When Na2O (space group Fd-3m) (+2% biaxial strain in the (111) plane, other dimensions held) is calculated with DFT-LDA, the theoretical band-gap energy is 1.2 eV. We ran r2SCAN meta-GGA on W3MoS2Se4Te2 (space group P3m1) (remark: doubtful: it includes the strain energy of another functional's geometry) and found that its enthalpy of formation is -0.6 eV/atom. When Co4FeVS8 (space group R3m) is calculated with DFT (PBEsol), the enthalpy of formation is -0.6 eV/atom. When Co1 Ir3 (space group Pm-3m) ((001) plane strained biaxially by +2.4%, remaining dimensions unchanged) is calculated with r2SCAN meta-GGA, the average nearest-neighbor distance ⟨dNN⟩ is 2.696 angstrom, the shortest Ir nearest-neighbour distance is 2.696 angstrom and the first-shell Ir bond distance (max.) is 2.728 angstrom. When Cu2 Ni1 Sn4 (space group R-3m) is calculated with r2SCAN meta-GGA, the enthalpy of formation is 0.0 eV/atom. When Ge5 Si2 (space group R3m) (at a pressure of 4.5 GPa) is calculated with AM05, the theoretical band-gap energy is 0.4 eV. When hexaiodobenzene (C6I6) is calculated with rVV10, the atomic volume is 25 Å3/atom. Measurements on C6I6 (P21/c) find a volume of 25.07 Å³/atom (100 K, diffraction). We ran HISS on Al2 B2 Mn3 (space group Cmmm) ((001)-layered antiferromagnetic order) and found that its density of states within about 0.4 eV of the Fermi energy is 0.190 states/eV per atom and its largest local magnetic moment (spin contribution) is 3.324 μB. We ran r2SCAN meta-GGA on Al3 Rh5 (space group Cmmm) and found that its calculated density is 9.144 g/cm^3, its average nearest-neighbor distance ⟨dNN⟩ is 2.562 angstrom, its unit-cell edge length a is 6.378 angstrom, its b-axis length is 8.288 angstrom, its c is 4.091 angstrom and its first-shell ⟨d⟩ at the Rh site is 2.714 angstrom. We ran r2SCAN meta-GGA on HfFe4Al (space group F-43m) (spins parallel) (remark: doubtful) and found that its atomic volume is 13 Å3/atom. We ran HSE06 hybrid DFT on orthorhombic silver indium sulfide (remark: doubtful: the k-mesh, or the interpolation on it, may be too coarse) and found that its power reflection coefficient at 589 nm is 21.42 %, its refractive index at 589 nm is 2.684 and its extinction coefficient k at 589 nm is 0.302. Experimentally, AgInS2 (chalcopyrite, I-42d) has a refractive index of 2.5. When Au1 Pd1 (space group R-3m) (biaxially strained by +1.5% in the (11-20) plane) is calculated with EAM (force field), the E_strain is 4.329 meV atom⁻¹ and the average in-plane stress (tensile positive) is 2.931 GPa. We ran r2SCAN meta-GGA on Ni4 Sb1 Sn3 (space group Pmm2) and found that its unit-cell edge length a is 3.946 angstrom, its b-axis length is 5.044 angstrom, its c is 6.840 angstrom, its calculated density is 8.692 g/cm^3 and its average nearest-neighbor distance ⟨dNN⟩ is 2.553 angstrom. We ran DFT (PBEsol) on gadolinium vanadate (space group P2/c) (lattice fixed to that of GdTaO4) and found that its magnetization M is 1.2 μB per atom. When Mn2 Os1 Si1 (space group F-43m) is calculated with OFR2, the enthalpy of formation is -0.3 eV/atom. When Rb2 Se5 Si2 (space group C2/c) (biaxially strained by -1.2% in the (001) plane) is calculated with r2SCAN meta-GGA, the E_strain is 0.386 meV atom⁻¹ and the average in-plane stress (tensile positive) is -0.205 GPa. We ran HSE06 hybrid DFT on Al5 C4 Zr1 (space group P3m1) and found that its theoretical band-gap energy is 0.0 eV. We ran B1WC on Hf1 Pt1 S8 Sn2 (space group P3m1) and found that its theoretical Eg^dir is 2.398 eV and its median optical transition energy is 5.668 eV. We ran r2SCAN meta-GGA on Rh6CoNiAl8 (space group I4/mmm) (+3% biaxial strain in the (001) plane, other dimensions held) and found that its average nearest-neighbor distance ⟨dNN⟩ is 2.593 angstrom, its shortest Ni nearest-neighbour distance is 2.549 angstrom and its first-shell Ni bond distance (max.) is 2.549 angstrom. We ran r2SCAN meta-GGA on La3Fe2Co6Ni (space group R-3m) and found that its enthalpy of formation is 0.0 eV/atom. We ran HSE06 hybrid DFT on Lu4ZrAg5 (space group P4/mmm) and found that its theoretical band-gap energy is 0.0 eV. When B2 NiHf (space group Pm-3m) is calculated with HSE06 hybrid DFT, the compression modulus is 160 GPa. We ran DFT (PBEsol) on Li3 O4 Re1 (space group Imm2) and found that its enthalpy of formation is -1.7 eV/atom. We ran PET-OMat-S (machine-learned potential) on cadmium aluminate (space group Imma) and found that its wavenumber of the lowest-lying optical phonon at the Brillouin zone centre (negative if imaginary) is 78.34 cm^-1. When CsZnAs3O6 (space group R3) is calculated with HSE06@PBE, the theoretical Eg^dir is 4.319 eV. When ZrGeO4 (space group Cm) (on the lattice of TiGeO4) is calculated with DFT (PBEsol) (remark: doubtful: two programs disagree under PBEsol), the electron effective mass is 0.62 m_0. We ran r²SCAN-L on Zn2In2S5 (space group R3m) (-2.25% biaxial strain in the (11-20) plane, other dimensions held) and found that its theoretical band-gap energy is 0.5 eV. As measured, unstrained Zn2In2S5 (IIIa, R3m) has a band gap of 2.7 eV (300 K, direct, E perpendicular to c, absorption). When C4H9PO4S (space group Pc) is calculated with MACE-MPA-0+D3(BJ) (machine-learned potential), the enthalpy of formation is -0.6 eV/atom. We ran BEEF-vdW on SrB2PbO6 (space group R-3) and found that its electron effective mass is 0.91 m_0. We ran HSE06@PBE on Al6 As1 P5 (space group Cm) (uniaxial strain ε = +2% along [001]) and found that its theoretical Eg^dir is 2.484 eV. When TaVAl6 (space group Cmmm) (+2% biaxial strain in the (010) plane, other dimensions held) is calculated with PET-OMat-S (machine-learned potential), the E_strain is 11.65 meV atom⁻¹ and the average in-plane stress (tensile positive) is 5.791 GPa. We ran r2SCAN meta-GGA on YCr2AlO6 (space group R3) (R3 order with 100% unlike pairs) and found that its magnetization M is 0.6 μB per atom.